Calculated properties

| formula | symmetry | system | experiment | functional | remark | result |
|---|---|---|---|---|---|---|
| monoclinic BaSBr | No. 12 | - | - | DD-RSH-CAM | - | computed band gap 3.82 eV |
| orthorhombic Nb<sub>2</sub>CoIr | No. 31 | -4.5% biaxial strain in the (010) plane | - | r²SCAN | - | a 4.124 angstrom; b 5.908 angstrom; c-axis lattice parameter 5.081 angstrom; theoretical density 11.72 g/cc; mean distance to the closest neighbouring atom 2.532 angstrom; smallest first-neighbour distance of iridium 2.584 angstrom |
| tetragonal Ba<sub>4</sub>Hf<sub>3</sub>Se<sub>10</sub> | No. 139 | - | - | r²SCAN | - | formation energy from the elements -1.93 eV atom⁻¹ |
| Pt5Ni | Cmmm | - | - | GGA-PBEsol | - | volume per atom 14.3 A^3/atom |
| tetragonal Ru<sub>4</sub>Pd<sub>4</sub>Ni | No. 139 | +1% uniaxial strain along [001] | - | r²SCAN | - | computed band gap 0.00 eV |
| CdSnCl6 | P312 | - | - | PBEsol+D3 | - | volume per atom 23.5 A^3/atom |
| triclinic C<sub>7</sub>H<sub>9</sub>NO<sub>2</sub>S | No. 1 | at 2 GPa | C7H9NO2S (P1) at ambient pressure: volume 10.14 Å³/atom (295 K, diffraction) | r²SCAN+rVV10 | - | volume per atom 8.5 A^3/atom |
| Mg2GeO4 | I-42d | -3% biaxial strain in the (001) plane | unstrained Mg2GeO4 (Fd-3m): volume 10.01 Å³/atom (diffraction) | HSE | - | volume per atom 11.8 A^3/atom |
| Cd3BeS3Se | P4/mmm | - | - | r²SCAN | - | electronic density of states near the Fermi level (within about 0.2 eV) 0.072 states/eV per atom |
| Ba3PtPd8 | R-3m | - | - | GGA-PBEsol | - | elastic stiffness constant C<sub>33</sub> 174.4 GPa; elastic stiffness constant C<sub>44</sub> 39.57 GPa; Poisson's ratio ν<sub>H</sub> in the Hill approximation 0.351; longitudinal wave speed c<sub>L</sub> in a polycrystal 3.892 km s⁻¹; S-wave velocity of the polycrystalline material 1.864 km s⁻¹; Debye temperature derived from elastic moduli 231.4 K |
| monoclinic BaAgBiTe<sub>3</sub> | No. 11 | - | - | PET-MAD-S 1.6 (machine-learned potential) | - | lowest q = 0 optical phonon frequency ν<sub>opt</sub> (minus sign if imaginary) 29.22 1/cm |
| S | P21/c | at 8 GPa | - | GLLB-SC | doubtful | directionally averaged hole effective mass (harmonic mean) 1.024 m_0 |
| monoclinic Cd<sub>3</sub>HgSe<sub>4</sub> | No. 6 | -1.2% biaxial strain in the (100) plane | - | DFT-LDA | - | energy difference ΔE with respect to the unstrained lattice 2.238 meV/atom; avg. in-plane stress (+ = tension) -1.081 GPa |
| hexagonal TaGeSe<sub>2</sub> | No. 194 | - | - | HSE | - | electronic density of states near the Fermi level (within about 0.2 eV) 0.395 states/eV per atom; Hill shear modulus 35.37 GPa; Hill Young's modulus E<sub>H</sub> 91.26 GPa; elastic stiffness constant C<sub>11</sub> 148.5 GPa; elastic stiffness constant C<sub>12</sub> 38.10 GPa; elastic stiffness constant C<sub>13</sub> 22.23 GPa |
| monoclinic RuCuAl<sub>4</sub> | No. 12 | - | - | MS2 | doubtful: it includes the strain energy of another functional's geometry | formation energy from the elements -0.37 eV atom⁻¹ |
| orthorhombic V<sub>3</sub>Ga<sub>3</sub>Al<sub>2</sub> | No. 47 | - | - | HSE | - | Debye temperature derived from elastic moduli 461.4 K |
| monoclinic GdBiSO<sub>2</sub> | No. 8 | - | - | GGA-PBEsol | - | formation energy from the elements -1.87 eV atom⁻¹ |
| trigonal BaIrGeO<sub>6</sub> | No. 149 | - | - | r²SCAN | - | volume per atom 14.7 A^3/atom |
| orthorhombic YWO<sub>4</sub> | No. 65 | +1.5% biaxial strain in the (010) plane | - | r²SCAN | - | maximum first-shell bond length around tungsten 2.060 angstrom; ε<sub>⊥</sub> (normal to the (010) plane) -0.772 % |
| β′-TaRu | - | +1.5% uniaxial strain along [001] | - | r²SCAN | - | average lateral strain -0.554 % |
| TiNi7 | P-6m2 | - | - | r²SCAN | doubtful | incompressibility 211 GPa |
| orthorhombic Eu<sub>2</sub>Pd<sub>2</sub>Al | No. 43 | - | - | PET-OMat-S (machine-learned potential) | - | Hill shear modulus 23.51 GPa; Hill Young's modulus E<sub>H</sub> 62.15 GPa; Poisson's ratio ν<sub>H</sub> in the Hill approximation 0.322; longitudinal wave speed c<sub>L</sub> in a polycrystal 3.398 km s⁻¹; S-wave velocity of the polycrystalline material 1.742 km s⁻¹; Debye temperature derived from elastic moduli 203.3 K |
| orthorhombic ScAl<sub>2</sub>N<sub>3</sub> | No. 38 | - | - | GGA-PBEsol | - | average electron effective mass 0.62 m_0 |
| BaGa2Te4 | Cccm | - | - | GGA-PBEsol | - | formation energy from the elements -0.76 eV atom⁻¹ |